Calculated properties

body-centered cubic molybdenum
functional: PBE
a-axis length: 3.162 Å
measured: a = 3.15 Å (bcc, 298 K)

InGaSe2 (P-6m2, No. 187)
functional: PBE+D3(BJ)
a-axis length: 3.897 Å
length of lattice vector c: 16.36 Å

GaAlSb2 (P3m1, No. 156)
functional: PBEsol
a-axis length: 4.328 Å
length of lattice vector c: 7.135 Å
D_calc: 4.880 g/cm³
mean distance to the closest neighbouring atom: 2.655 Å
average distance from Sb to its 4 nearest neighbors: 2.659 Å

1T-TiS2 (P-3m1), under +1% of biaxial strain in the (0001) plane
functional: rev-vdW-DF2
a-axis length: 3.417 Å
length of lattice vector c: 5.626 Å
measured: unstrained TiS2 (hexagonal layered, P-3m1): a = 3.408, c = 5.699 Å (powder)

iron palladium (R-3m, No. 166)
functional: PBEsol
a-axis length: 2.672 Å
length of lattice vector c: 12.86 Å

monoclinic hafnium dioxide, La at the Hf position (La_Hf), 1 out of 8
functional: PBE
a-axis length: 5.267 Å
unit-cell parameter b: 5.266 Å
length of lattice vector c: 5.479 Å
average bond length at the dopant site (7 nearest neighbors): 2.419 Å
volume change per atom: 5.875 %

palladium thiophosphate (P-3m1, No. 164), As at the P position (As_P), 1 out of 4
functional: r2SCAN+D3(BJ)
a-axis length: 6.880 Å
length of lattice vector c: 7.273 Å
average bond length at the dopant site (4 nearest neighbors): 2.201 Å
volume change per atom: 0.968 %

2H-carborundum, P at the C position (P_C), 1 out of 18
functional: PBEsol
a-axis length: 3.121 Å
length of lattice vector c: 5.094 Å
average bond length at the dopant site (4 nearest neighbors): 2.167 Å
volume change per atom: 3.332 %

C49-titanium disilicide, W at the Ti position (W_Ti), 1 out of 10
functional: r2SCAN
a-axis length: 3.516 Å
unit-cell parameter b: 13.51 Å
length of lattice vector c: 3.571 Å
average bond length at the dopant site (10 nearest neighbors): 2.668 Å
volume change per atom: -0.429 %

Ta3CN2 (P-6m2, No. 187), Nb at the Ta position (Nb_Ta) (next to 6 N), 1 out of 12
functional: PBE
a-axis length: 2.987 Å
length of lattice vector c: 8.654 Å
average bond length at the dopant site (6 nearest neighbors): 2.240 Å
volume change per atom: -0.011 %

MgZnO2 (R-3m, No. 166), Sb at the Mg position (Sb_Mg), -1.6% equibiaxial strain in (0001) ∥ cubic {111}, replacing 1 in every 7
functional: PBE
a-axis length: 2.993 Å
length of lattice vector c: 15.51 Å
average bond length at the dopant site (6 nearest neighbors): 2.272 Å
volume change per atom: 3.744 %

YGa4AlN6 (P3m1, No. 156), C at the N position (C_N) (site 6 of 6), with 5.56% carbon
functional: PBE
a-axis length: 3.292 Å
length of lattice vector c: 16.18 Å
average bond length at the dopant site (4 nearest neighbors): 1.996 Å
volume change per atom: 0.634 %

TaRuCoAl (P4mm, No. 99), Au at the Ru position (Au_Ru), 1 out of 8
functional: PBEsol
a-axis length: 3.060 Å
length of lattice vector c: 5.878 Å
average bond length at the dopant site (14 nearest neighbors): 2.866 Å
volume change per atom: 0.918 %

Na2LiSbO4 (P-6m2, No. 187), ε_biaxial = -1%, strain plane (0001) in the ordered-cell basis
functional: PBEsol
a-axis length: 3.566 Å
length of lattice vector c: 9.314 Å

TaWS3Te (P3m1, No. 156)
functional: r2SCAN+D3(BJ)
a-axis length: 3.335 Å
length of lattice vector c: 12.64 Å

W3S4Se2 (Cm, No. 8)
functional: rev-vdW-DF2
a-axis length: 12.78 Å
unit-cell parameter b: 3.216 Å
length of lattice vector c: 9.761 Å
D_calc: 8.194 g/cm³
mean distance to the closest neighbouring atom: 2.444 Å
conventional-cell β: 122.2 degrees

MgCd3S4 (R3m, No. 160)
functional: PBEsol
a-axis length: 4.098 Å
length of lattice vector c: 40.04 Å

NdMn2Si2 (I4/mmm, No. 139)
functional: PBEsol
a-axis length: 3.873 Å
length of lattice vector c: 10.45 Å
D_calc: 6.572 g/cm³
mean distance to the closest neighbouring atom: 2.481 Å
shortest nearest-neighbor distance: 2.345 Å
measured: a = 4.003, c = 10.716 Å (diffraction)

TaNbN (P31m, No. 157)
functional: r2SCAN
a-axis length: 5.299 Å
length of lattice vector c: 4.958 Å
D_calc: 11.89 g/cm³
mean distance to the closest neighbouring atom: 2.152 Å
average distance from N to its 6 nearest neighbors: 2.161 Å

Cd6SnSb (P4/mmm), Pb substituting for Sn, 1 in 4
functional: PBEsol
a-axis length: 5.662 Å
length of lattice vector c: 5.903 Å
average bond length at the dopant site (10 nearest neighbors): 3.179 Å
volume change per atom: 0.559 %

Ru2Rh3CoAl6 (Pmmm), Fe substituting for Rh (8-fold site), 16.7% Fe
functional: PBE
a-axis length: 3.006 Å
unit-cell parameter b: 4.184 Å
length of lattice vector c: 12.54 Å
average bond length at the dopant site (8 nearest neighbors): 2.577 Å
volume change per atom: -0.604 %

A15 Cr3Ir, Au at the Ir position (Au_Ir), with 12.5% gold
functional: PBE
remark: doubtful
a-axis length: 4.655 Å
average bond length at the dopant site (12 nearest neighbors): 2.655 Å
volume change per atom: 0.695 %

AgAl (R-3m, No. 166)
functional: PBEsol
a-axis length: 2.917 Å
length of lattice vector c: 13.20 Å
D_calc: 6.909 g/cm³
mean distance to the closest neighbouring atom: 2.770 Å
shortest nearest-neighbor distance: 2.770 Å

Zn2STe (P3m1, No. 156)
functional: PBEsol
a-axis length: 4.032 Å
length of lattice vector c: 6.634 Å
D_calc: 5.163 g/cm³
mean distance to the closest neighbouring atom: 2.399 Å
average distance from Zn to its 4 nearest neighbors: 2.481 Å

bcc wolfram, substitutional Ti impurity (Ti_W), 1 out of 32
functional: PBE
a-axis length: 3.182 Å
average bond length at the dopant site (8 nearest neighbors): 2.764 Å
volume change per atom: -0.096 %

TiTaNbC3 (I4mm, No. 107), W at the Ta position (W_Ta), 1 out of 5
functional: LDA
a-axis length: 3.093 Å
length of lattice vector c: 13.11 Å
average bond length at the dopant site (6 nearest neighbors): 2.175 Å
volume change per atom: -0.544 %

Mg4SSeTe2 (Amm2)
functional: PBEsol
a-axis length: 8.651 Å
unit-cell parameter b: 8.665 Å
length of lattice vector c: 12.17 Å

MgHfB4 (Pmmm, No. 47), Ti at the Hf position (Ti_Hf), with 25% titanium
functional: r2SCAN
a-axis length: 3.103 Å
unit-cell parameter b: 3.444 Å
length of lattice vector c: 5.350 Å
average bond length at the dopant site (12 nearest neighbors): 2.466 Å
volume change per atom: -1.736 %

PbMgSeTe (R3m)
functional: PBE
a-axis length: 4.271 Å
length of lattice vector c: 21.38 Å
D_calc: 6.459 g/cm³
mean distance to the closest neighbouring atom: 2.952 Å
shortest nearest-neighbor distance: 2.797 Å

AlVC2 (P3m1, No. 156), ε_biaxial = +2%, strain plane (0001) in the ordered-cell basis
functional: PBEsol
a-axis length: 3.465 Å
length of lattice vector c: 8.273 Å

Hf4CN3 (Cmmm), Zr substituting for Hf (next to 2 C and 4 N), 25% Zr
functional: r2SCAN
a-axis length: 6.458 Å
unit-cell parameter b: 9.121 Å
length of lattice vector c: 3.226 Å
average bond length at the dopant site (6 nearest neighbors): 2.306 Å

MnP-type platinum monosilicide, Sb at the Si position (Sb_Si), with 25% antimony
functional: PBE
a-axis length: 6.058 Å
unit-cell parameter b: 3.694 Å
length of lattice vector c: 6.078 Å
average bond length at the dopant site (8 nearest neighbors): 2.857 Å
volume change per atom: 10.62 %